| formula | symmetry | case | theory | remark | result | observed |
|---|---|---|---|---|---|---|
| Mg2SiO4 | Cmc21 | As substituting for Si, 1 in 6 | LDA | - | total spin moment ms of the cell 0.961 Bohr magnetons; maximum spin magnetic moment on a single atom 0.256 Bohr magnetons | - |
| Ba2N (barium nitride) | R-3m | (10-11) facet, 16.8 Å thin film | SOGGA | - | density of states within about 0.2 eV of the Fermi energy 0.637 states/eV per atom | - |
| Pb6S2Se3Te | C2/m | - | HSE | - | calculated largest energy gap near the Fermi level 0.742 eV; calculated energy gap between occupied and unoccupied states 0.742 eV | - |
| Sr2SnO4 (strontium tin oxide) | P4_2/ncm | phosphorus replacing oxygen (site 2 of 3), sublattice concentration 1/16 | LC-ωPBE | doubtful | calculated largest energy gap near the Fermi level 5.971 eV | undoped Sr2SnO4 (Cmce): optical gap = 4.6 eV (roughly, at an unstated temperature, by optical absorption) |
| Y-Ni-Sn compound YNiSn | P-62m | (10-10) facet, 6.2 Å thin film | HSE | doubtful: it includes the strain energy of another functional's geometry | surface energy γ 1.5 J m⁻² | - |
| Co3Cu3Te8 (cobalt copper telluride) | R-3m | neutral vacancy on the cobalt sublattice, 28-atom simulation cell, with respect to the elemental phases | LDA | doubtful: it includes the strain energy of another functional's geometry | E_f 1.1 eV | - |
| Ag-Cu compound Ag2Cu3 | P4_2/m | neutral silver-on-copper antisite defect (next to 6 Ag and 6 Cu), supercell size: 30 atoms, chemical potential limit: Ag-rich | HSE | doubtful: it includes the strain energy of another functional's geometry | E_f 0.4 eV | - |
| CmCl3 | P63/m | (0001) surface, 4.1 Å film | GGA-PBEsol | - | valence band maximum below the vacuum level 7.4 eV | - |
| Ta-Ni-Pd-Au compound TaNiPdAu | F222 | - | SevenNet-0 (machine-learned potential) | doubtful: it relaxed to a cell whose proportions differ from the given one's by over 8% | elastic Debye temperature θD 224.8 K | - |
| HfZr2S3Se3 | R3 | freestanding sheet, 2-layer stack | HISS+SOC | doubtful | valence band maximum below the vacuum level 6.7 eV | - |
| Co-Cu-Al compound CoCu2Al2 | R3m | silicon replacing aluminum (next to 9 Al and 3 Co), sublattice concentration 1/14 | r²SCAN | doubtful | total spin moment ms of the cell 10.1 Bohr magnetons | - |
| RbZn2BO3Br2 | R32 | Ga substituting for Zn, 1 in 8 | r²SCAN | - | energy of substitution 1.6 eV | - |